First-principles data

Calculations on LaNiSi [I41md] with LDA yield a density of electronic states g(E) within roughly 0.2 eV on either side of the Fermi level of 0.752 states/eV per atom. With PBE0@PBE, we obtain for a (10-10)-oriented surface of CaCsBr3 [#194] (6.7 Å film) a theoretical direct gap E_g,dir of 6.632 eV. With r2SCAN, we obtain for a (100)-oriented surface of Al2ScLaO6 [#44] (5.3 Å film) (remark: doubtful: the cells may differ in a second way, such as a distortion that only some of them made, so their differences needn't come from the stated change) a mean nearest-neighbour distance of 1.912 Å, a slab thickness between the outermost nuclei of 4.267 Å and a minimum interatomic distance of 1.808 Å. Calculations on a (110)-oriented surface of ordered Sc0.5Al0.5N [#123] (4.3 Å film) with LDA yield an electron affinity χ of 2.59 eV. With LDA, we obtain for a two-dimensional (2D) nanosheet of TiZrHf2S8 [#12] (2 layers) an electron affinity χ of 5.92 eV. With PBEsol, we obtain for a (001)-oriented surface of Hf3C2N [#139] (20.6 Å film) a mean nearest-neighbour distance of 2.242 Å, a slab thickness between the outermost nuclei of 18.26 Å and a minimum interatomic distance of 2.147 Å. With PBE, we obtain for a (001)-oriented surface of SnS2 [#227] (10.5 Å film) an electron affinity χ of 5.10 eV. Measurements on SnS2 (2H polytype, hexagonal layered, P-3m1) find an electron affinity of 4.16 eV (single crystal, (001) face, 300 K, IPES and XPS secondary electron cut-off). Calculations on O_{N} in Al2NP [#160] (1 in 7) with r2SCAN yield a unit-cell parameter a of 3.494 Å, a lattice constant c of 17.19 Å and a per-atom volume change ΔV/V_0 of 1.957 %. With PBEsol, we obtain for Mn2SiGe [P21] a magnetic moment per atom of 0.50 μ_B/atom. Experiment gives MnSi0.5Ge0.5 (alloy, B20 cubic chiral, P213) a saturation moment per atom of 0.5 μB (high-field magnetization). With SevenNet-0 (machine-learned potential), we obtain for Ge_{Sn} in SnMg2SiN4 [#82] (1 in 4) a substitution energy E_sub of -0.84 eV. With PBEsol, we obtain for CsBaI3 [Pnma] an atomic volume of 48.2 Å³ per atom. With WC, we obtain for a two-dimensional (2D) nanosheet of BiI3 an IP of 6.63 eV. Calculations on a (100)-oriented surface of AlLaCaO4 [#107] (3.7 Å film) with HSE06@PBE yield an electron affinity χ of 1.29 eV. Calculations on neutral v_{Sc} (site 1 of 3) in BiSc3O6 [#146] (40-atom cell, from the pure elements) with PW91 (remark: doubtful: it includes the strain energy of another functional's geometry) yield a formation energy E_f of 11.35 eV. Calculations on a (100)-oriented surface of KC [#71] (9.3 Å film) with PBE+D3(BJ) yield a theoretical direct gap E_g,dir of 2.943 eV. Calculations on a two-dimensional (2D) nanosheet of CuSnO2 [#99] (3 layers) with PBE+D3(BJ) yield a mean nearest-neighbour distance of 2.026 Å and a z_max − z_min of the atomic positions of 10.20 Å. Calculations on a two-dimensional (2D) nanosheet of VWS4 [#59] (2 layers) with optB88-vdW yield a Fermi-level density of states of 0.457 states/eV per atom. Calculations on neutral Mo_{Nb} (site 1 of 2) in ReMoNb2S8 [#25] (24-atom cell) with r2SCAN+rVV10 (remark: doubtful) yield a density of electronic states g(E) within roughly 0.4 eV on either side of the Fermi level of 0.132 states/eV per atom. Calculations on AlScO3 [#161] with PBEsol yield an atomic volume of 9.7 Å³ per atom. Measurements on AlScO3 (Pnma) find a volume of 9.30 Å³/atom (283 K, diffraction). Calculations on W_{Ta} (site 2 of 2) in Ta2ZrC3 [#12] (25% W) with PBEsol yield a density of electronic states g(E) within roughly 0.4 eV on either side of the Fermi level of 0.315 states/eV per atom. Calculations on Tl_{Cs} in vacancy-ordered double perovskite Cs2TeCl6 (1 in 8) with PBE yield a unit-cell parameter a of 10.75 Å, a mean distance between the dopant and its 12 nearest neighbours of 3.732 Å and a per-atom volume change ΔV/V_0 of -1.650 %. With PET-OMat-S (machine-learned potential), we obtain for CdMnTe2 [Pmn21] (remark: not the ground state) a bulk modulus B of 37 GPa. When Cd0.5Mn0.5Te (alloy, zincblende, F-43m) is measured, the bulk modulus is 40 GPa (ultrasonic). With PBE, we obtain for neutral v_{Ga} (site 2 of 2) in ordered Ga0.5Al0.5N [#156] (32-atom cell, from the pure elements) a formation energy E_f of 6.89 eV. With SCAN, we obtain for a (11-20)-oriented surface of wurtzite HgSe [#186] (8.9 Å film) a theoretical direct gap E_g,dir of 0.972 eV. Measurements on bulk HgSe (F-43m) find a band gap of 0.0 eV (zero-gap material).